formula, symmetry, system, functional, cell volume per atom [Å³ per atom], measured
L12 TaRh3, -, -, PBEsol, 14.2, volume 14.38 Å³/atom (diffraction)
GeSi5C2, Pmm2, -, GFN1-xTB (tight binding), 16.1, -
SrCaPb2O6, "I-42m, tetragonal", -, MACE-MPA-0 (machine-learned potential), 14.9, -
Mo6Cu7, "R-3m, rhombohedral", "biaxial ε∥ = +1%, (0001) plane", MACE-MPA-0 (machine-learned potential), 13.6, -